Calculated properties

At the r2SCAN level, ordered Ga0.5Al0.5As [Pm] shows a lattice constant a of 6.946 Å, a lattice constant b of 4.014 Å and a lattice constant c of 9.824 Å.

According to MACE-MPA-0 (machine-learned potential), Hg4Ag4Pd [I4/mmm] has a shear modulus (Hill average) of 12.23 GPa, a Young's modulus (Hill average) of 34.62 GPa, an elastic constant C11 of 84.45 GPa, an elastic constant C12 of 60.59 GPa, an elastic constant C13 of 58.59 GPa and an elastic constant C33 of 87.38 GPa.

According to AM05, Pd-site Zn (14-fold site) in Pd5AuIn3 [P6_3/mcm] (1 in 20) has a density of states within about 0.4 eV of the Fermi level of 0.367 states/eV per atom.

At the r2SCAN level, Sn-site Bi in Ba3Sn2O7 [I4/mmm] (1 in 4) (remark: doubtful) shows a computed widest gap near the Fermi level of 1.085 eV.

At the r2SCAN level, Hf-site Cd in HfCoSi [Pnma] (1 in 8) shows a lattice constant a of 6.355 Å, a lattice constant b of 3.849 Å, a lattice constant c of 6.978 Å, a mean distance from the doped site to its 16 nearest neighbours of 2.971 Å and a change in volume per atom of 0.053 %.

According to PBEsol, orthorhombic ZnGeN2 [Pna21] has a computed smallest direct gap of 1.783 eV. In the lab, it shows a band gap of 3.2 eV (powder, diffuse reflectance at room temperature).

According to vdW-DF2, Al-site Pb (8-fold site) in RhCo2NiAl4 [R-3m] (6.25% Pb) has a density of states within about 0.4 eV of the Fermi level of 0.495 states/eV per atom, a spin polarisation near the Fermi level of -3.09 %, a net spin moment of the cell of 5.629 μB and a largest spin moment on one atom of 0.580 μB.

According to r2SCAN, Ge-site Si in CuGeAsS [R3m] (1 in 13) has a substitution energy of -0.36 eV.

According to HSE06, the Mg5Cu (10-10) surface [P-62m] (13.8 Å film) has a work function of 3.41 eV.

According to PBEsol, a neutral Zr vacancy (site 2 of 2) in Zr4InSiC2 [P-6m2] (32-atom cell, from the pure elements) has a formation energy of 5.30 eV.

At the r²SCAN+rVV10 level, C-site N (next to 5 Ti and 1 V) in Ti2VC3 [I4/mmm] (6.67% N) shows a density of states within about 0.4 eV of the Fermi level of 0.362 states/eV per atom.

At the PBEsol level, a (10-10) film of SrLa2Cu6 (about 13 Å thick ({11-20} on the underlying hexagonal axes), with Li for the outermost Cu) shows a work function of 3.36 eV.